| compound | space group | system | functional | cell volume per atom [Å³ per atom] | expt. |
|---|---|---|---|---|---|
| ordered W₀.₆Mo₀.₄ | No. 12 | - | PET-MAD-S 1.6 (machine-learned potential) | 15.9 | - |
| rhombohedral lanthanum gallium oxide | No. 167 | - | DFT (LDA) | 11.4 | volume = 11.91 Å³/atom (diffraction) |
| ordered Zr₀.₅Ti₀.₅H | No. 47 | -1% (010) biaxial strain | PET-OMAD-S (machine-learned potential) | 11.2 | - |
| Al₃Zn | No. 221 | - | AM05 | 15.6 | - |
| C₂PbTi₄Zn | No. 187 | -2% uniaxial strain parallel to [112̄0] | DFT (PBE) | 14.7 | - |
| ordered Sn₀.₂Si₀.₈C | No. 119 | - | GFN1-xTB (tight binding) | 11.7 | - |
| CrMoS₂Se₂ | No. 156 | -1.2% (0001) biaxial strain | rev-vdW-DF2 | 18.2 | - |
| C₂SiZr | No. 156 | - | PET-OMAD-S (machine-learned potential) | 13.2 | - |
| Cs₂F₆Pd | No. 225 | - | PET-OMAD-S (machine-learned potential) | 20.1 | volume = 20.25 Å³/atom (diffraction) |
| ordered HgS₀.₅Se₀.₅ | No. 156 | - | LAK | 29.6 | - |
| cubic BaTiO3 | Pm-3m | - | CHGNet 0.3.0 (machine-learned potential) | 13.2 | volume = 12.87 Å³/atom (diffraction) |
| barium indium niobate (Ba₂InNbO₆) | No. 123 | - | DFT (PBE) | 14.8 | - |